compound & space group & theory & volume [Å³/atom] & expt. \\
\hline
La2Te5 & Cmcm & r²SCAN+rVV10 & 32 & - \\
InAsTe3 & R3m & optB86b-vdW & 29 & - \\
DyO6RuSr2 & P2_1/c & r²SCAN+rVV10 & 14 & - \\
SbSc4Te4 & I4/m & r2SCAN meta-GGA & 28 & - \\
As2Mn2Sr & I4/mmm & r2SCAN meta-GGA & 22 & - \\
AgF6KNi2 & P4/mmm & r²SCAN+U & 13 & - \\
Cu6TiWS8 & F-43m & r²SCAN+rVV10 & 20 & - \\
MgSb2O6 & C2/m & r2SCAN meta-GGA & 12 & MgSb2O6 (P42/mnm): volume 10.97 Å³/atom (diffraction) \\
BaPtAs2 & Cmcm & r²SCAN+rVV10 & 23 & - \\
Rb2S3Si & C2/m & r²SCAN+rVV10 & 29 & volume 29.48 Å³/atom (296 K, diffraction) \\
CrMoF6 & R-3 & r²SCAN+U & 13 & - \\
ErRuGa3 & Pm-3m & r2SCAN meta-GGA & 17 & - \\